Ba$_3$GaPO$_7$ in P6$_3$mc, #186 was studied in MACE-MPA-0 (machine-learned potential), where its volume equals 19 Å³ per atom.

NbCo$_2$Pt in P4/mmm, #123 was studied in r2SCAN, where its density of states within about 0.2 eV of the Fermi level equals 0.324 states/eV per atom, its mean Fermi velocity equals 3.694 10⁵ m/s, its spin polarisation near the Fermi level equals -45.69 % and its largest spin moment on one atom equals 0.802 μB.

scandium thiophosphate (ScPS$_4$) in I$\bar{4}$, #82 was studied in PBEsol, where its hole mass (harmonic mean over directions) equals 0.816 m_e.

YZnIn in Imma, #74 (uniaxially strained by +1.5% along [010]) was studied in revPBE, where its calculated band gap equals 0.0 eV.

Within PBE+D3, cubic CsHgCl$_3$ is found to have a shear modulus (Hill average) of 12.85 GPa, a Young's modulus (Hill average) of 34.12 GPa, an elastic constant C11 of 51.10 GPa, an elastic constant C12 of 23.96 GPa, an elastic constant C44 of 12.39 GPa and a Poisson's ratio (Hill average) of 0.328.

ordered WSe$_{0.25}$Te$_{1.75}$ in P3m1, #156 was studied in rVV10 (remark: without LO-TO splitting), where its top optical phonon equals 255 cm⁻¹.

dimanganese phosphide (Mn$_2$P) in P$\bar{6}$2m, #189 was studied in optB86b-vdW (remark: doubtful: it includes the strain energy of another functional's geometry), where its energy of formation equals -0.5 eV per atom.

GdYO$_3$ in P3m1, #156 was studied in PBEsol, where its net moment equals 1.4 μB per atom.

Within rigid-ion Morse (force field), ZrSiO4 in F-43m is found to have a volume of 24 Å³ per atom. When ZrSiO4 (I41/amd) is measured, the volume is 10.94 Å³/atom (diffraction).

Zr$_2$SSe$_2$Te in P3m1, #156 (uniaxially strained by +1% along [1$\bar{1}$00]) was studied in PBE+D3(BJ), where its density of states within about 0.4 eV of the Fermi level equals 0.458 states/eV per atom, its energy relative to the unstrained cell equals 0.524 meV/atom and its uniaxial stress, positive in tension equals 0.739 GPa.

Within PBEsol, Mg$_5$Zn$_3$SSe$_7$ in R3m, #160 is found to have a calculated band gap of 1.6 eV.

Within PBE, Li$_9$Ge$_4$ in P6$_3$/mmc, #194 is found to have an elastic constant C33 of 110.7 GPa and an elastic constant C44 of 19.35 GPa.

Within PBEsol, NiAs-type platinum monobismuthide (at 3 gigapascals) is found to have a change in volume of -2.283 %.

Within PBEsol, Cr$_2$TiS$_4$ in C2/m, #12 (uniaxially strained by +2% along [001]) is found to have a lattice constant a of 12.56 Å, a lattice constant b of 3.366 Å, a lattice constant c of 6.102 Å, a density of 4.118 g/cm³, a mean distance to the nearest neighbour of 2.368 Å and a shortest distance from S to its first shell of neighbours of 2.327 Å.

Within MACE-MPA-0 (machine-learned potential), 1T-palladium ditelluride (uniaxially strained by -2% along [1$\bar{1}$00]) is found to have a lowest optical phonon at the zone centre (negative if imaginary) of 64.00 cm⁻¹.

Within PBE, ordered GaP$_{0.25}$As$_{0.75}$ in I$\bar{4}$2m, #121 (-4.5% biaxial strain parallel to (001)) is found to have a volume of 22 Å³ per atom.